Computed values

Crystal; Space group; System; expt.; Method; Remark; Result
Ag2In; Pmm2, orthorhombic; +2.4% biaxial strain in the (100) plane; -; DFT (PBE); -; "longest distance from In to its first shell of neighbours 3.617 Å; strain normal to the (100) plane -2.421 %"
Ge4SSe3; Cm, monoclinic; -; -; r2SCAN+rVV10; -; "hole mass (harmonic mean over directions) 1.181 m_e; energy relative to the Pm order -0.527 meV/atom"
In2SeS; P-6m2, hexagonal; -; -; PBE+D3(BJ); -; mean electron effective mass 0.10 electron masses
MnFeCo2Ni4; Pmm2, orthorhombic; +1% biaxial strain in the (010) plane, other dimensions held; -; DFT (PBE); -; net magnetic moment 1.5 μB per atom
SiO2; P6222; -; SiO2 (α): formation enthalpy -910.7 kJ/mol (single crystal, 298.15 K, calorimetry); DFT-LDA; -; formation energy -3.0 eV per atom
Co4Cr4Ge7; I4/mmm, tetragonal; -; -; DFT (PBE); -; net magnetic moment 0.7 μB per atom
MnTiO3; R3c; +3% biaxial strain in the (0001) plane, other dimensions held; -; r2SCAN meta-GGA; -; net magnetic moment 0.0 μB per atom
zuktamrurite (FeP2); -; -; band gap 0.37 eV; WC; -; calculated band gap 0.4 eV
PbHg2SeTe2; Imm2, orthorhombic; -; -; MACE-MPA-0 (machine-learned potential); -; volume 39 Å³ per atom
Cu2ZrP2; P-3m1; -1.2% uniaxial strain along [0001]; -; PET-OMAD-S (machine-learned potential); -; volume 15 Å³ per atom
rock-salt MgS; Fm-3m; -; -; DFT (PBEsol); -; calculated band gap 2.7 eV
Ga; Im-3m, cubic; -; Ga (Cmcm): volume 18.68 Å³/atom (257 K, diffraction); DFT (PBEsol); doubtful; volume 18 Å³ per atom
Ru3Ir; Pmm2; -; -; r2SCAN meta-GGA; -; "density of states within about 0.2 eV of the Fermi level 0.764 states/eV per atom; mean Fermi velocity 6.142 10⁵ m/s"
IrCo2Ni; P2_1/m, monoclinic; -; -; vdW-DF; -; "density of states within about 0.2 eV of the Fermi level 1.274 states/eV per atom; spin polarisation near the Fermi level -21.63 %; largest spin moment on one atom 1.627 μB"
ZrWO5; I4mm, tetragonal; -; -; optB88-vdW; -; volume 20 Å³ per atom
Pb2SSe; R-3m, rhombohedral; at 0.5 GPa; -; PET-OMat-S (machine-learned potential); -; volume 28 Å³ per atom